DFT results

Compound & Symmetry & System & Theory & Remark & net magnetization [μB/atom] & experiment \\
\hline
orthorhombic PtCeSi2 & Cmcm & - & DFT-LDA & - & 0.0 & - \\
Sr2CoWS6 & Fm-3m & - & DFT (PBE) & - & 0.1 & - \\
monoclinic CrKAs2O7 & C2 & -4.5% biaxial strain in the (001) plane & DFT (PBE) & - & 0.3 & - \\
trigonal FeCo & P-3m1 & - & DFT (PBEsol) & doubtful & 0.0 & FeCo (Pm-3m): saturation moment per atom = 2.42 μB (ordered alloy) \\
monoclinic NiPS3 & C2/m & +3% uniaxial strain along [100] & DFT (PBE) & not the ground state & 0.4 & - \\
rhombohedral FeMn3Si4 & R3 & +4.5% shear strain between [1-100] and [0001] & DFT (PBEsol) & - & 0.3 & - \\
trigonal Cr3V2Ba5O14 & P3m1 & - & PBE+U & - & 0.2 & - \\
WReS2Se2 & P-6m2 & at 2 GPa & SCAN & - & 0.1 & - \\
tetragonal TiEuO3 & - & - & r2SCAN meta-GGA & - & 1.4 & saturation moment per atom = 1.346 μB (perovskite, slightly tetragonal at low temperature, powder, SQUID magnetometry) \\
GeCrTe3 & - & two-dimensional structure, +3.6% biaxial strain in its plane & revPBE & - & 0.6 & - \\
orthorhombic Ni2Rb3KO4 & Amm2 & -2.4% biaxial strain in the (001) plane & DFT (PBE) & - & 0.4 & - \\
cubic PdFe & Pm-3m & at 1.5 GPa & r2SCAN meta-GGA & not the ground state & 1.7 & PdFe (alloy, Fm-3m) at ambient pressure: saturation moment per atom = 1.685 μB (magnetic induction) \\
cubic OsMnTi2 & Fm-3m & at 6 GPa & revPBE & - & 0.1 & - \\
tetragonal PdPtFe2 & P4/mmm & -1% biaxial strain in the (100) plane & r2SCAN meta-GGA & - & 1.7 & - \\
cubic Fe3VN & Pm-3m & - & WC & doubtful & 0.3 & - \\
tetragonal VCaSrO4 & I4mm & +4.5% shear strain between [110] and [001] & DFT-LDA & - & 0.1 & - \\
tetragonal Cu3Sr2O4Br2 & I4/mmm & - & r2SCAN meta-GGA & - & 0.1 & - \\
orthorhombic Fe2C & Pnnm & +1.5% biaxial strain in the (100) plane & DFT-LDA & - & 1.1 & unstrained Fe2C (ε): saturation moment per atom = 1.15 μB \\
Ba2MnFeO6 & P4/mmm & - & r2SCAN+rVV10 & - & 0.7 & - \\
cubic CoBe & Pm-3m & - & r2SCAN meta-GGA & - & 0.2 & - \\
monoclinic Ni2AgLiO4 & P2/m & - & WC & - & 0.2 & - \\
cubic HoAs & Fm-3m & - & DFT (PBE) & - & 1.9 & - \\
beta-MnO2 & - & - & DFT-LDA & - & 0.0 & - \\
orthorhombic Ba2AsVO6 & Amm2 & - & DFT (PBEsol) & doubtful: the k-mesh, or the interpolation on it, may be too coarse & 0.1 & - \\
cubic NiCuPt & F-43m & - & DFT (PBE) & - & 0.3 & - \\
orthorhombic CrV2Cs3F12 & Amm2 & - & HSEsol & - & 0.4 & - \\
tetragonal CoBa2Si2O7 & P-421m & spins ferromagnetic & DFT (PBE) & - & 0.2 & - \\
hexagonal AgCo & P-6m2 & - & DFT (PBEsol) & - & 0.9 & - \\
trigonal Ga2Mn2Na2O7 & P-3m1 & - & r2SCAN meta-GGA & - & 0.6 & - \\
orthorhombic TiCdH3F3 & Pmmm & - & rev-vdW-DF2 & - & 0.1 & - \\
Fe2CoPd & P4/mmm & +1.5% shear strain between [100] and [001] & WC & - & 1.8 & - \\
tetragonal Ni2FeMn & P4/mmm & - & r2SCAN meta-GGA & not the ground state & 1.9 & - \\